| formula | space group | system | method | result | expt. |
|---|---|---|---|---|---|
| hexagonal Sn₄Y₅ | P6₃/mcm | - | DFT (r2SCAN) | bulk modulus 64 GPa | - |
| orthorhombic BiCu₂S₄Sb | Pmn2₁ | wavelength: 1550 | HSE06 with independent particles, at long wavelengths | long-wave refractive index by independent particles on HSE06's bands 3.18; long-wave birefringence by independent particles on HSE06's bands 0.082 | - |
| (103) tetragonal B₂Co₂Lu surface | I4/mmm | spin-unpolarized | DFT (r2SCAN) | work function 4.01 eV | - |
| O₂V(M) | - | - | r2SCAN+U | capacity on filling it with Li 155 mAh/g | - |
| tetragonal LiO₄ScTi | P4₁22 | - | DFT (r2SCAN) | magnetic moment 0.00 μB/atom | - |
| tetragonal BeHgTe₂ | P4̄m2 | - | r2SCAN+rVV10 | volume 28.1 Å³/atom | - |
| orthorhombic Cd₅Mg₁₉Te₂₃ | Amm2 | neutral V_Cd defect | r2SCAN+rVV10 | change of the net moment by a vacancy 0.00 μB | - |
| trigonal Ga₂S₂Si | P3̄m1 | - | the study of doping limits (r2SCAN+rVV10, against HSE06's band edges) | p-type doping limit above the valence-band top -0.64 eV; n-type doping limit below the conduction-band bottom -0.13 eV | - |
| hexagonal AsBe₅CsHf₆Te₆ | P6̄2m | - | r2SCAN+rVV10 | shear modulus 16 GPa; Young's modulus 41 GPa | - |
| monoclinic Cu₃S₃Sb | - | - | DFT (r2SCAN) | formation energy -0.27 eV/atom | formation enthalpy = -219 kJ/mol (powder, 298 K, EMF with a Cu+ solid electrolyte) |
| Ca16Si3BiSbTe7 | P1 | - | DFT (r2SCAN) | volume 29.7 Å³/atom | - |
| (011̄1) trigonal MgPd₂Zn₂ surface | P3̄m1 | - | RPBE | adsorption energy of H by RPBE -0.11 eV | - |
| triclinic BaBe₄F₁₆Sr₃ | P1 | - | hybrid DFT (HSE06) | computed least direct gap 9.96 eV | - |
| orthorhombic Ca₅Ge₂Pt₂ | Cmce | - | DFT (r2SCAN) | formation energy -0.78 eV/atom | - |
| Ru2RhGe3 | P212121 | (101) surface | DFT (r2SCAN) | surface energy 1.56 J/m2 | - |
| cubic AlFeIr₂ | Fm3̄m | - | DFT (r2SCAN) | volume 13.5 Å³/atom | - |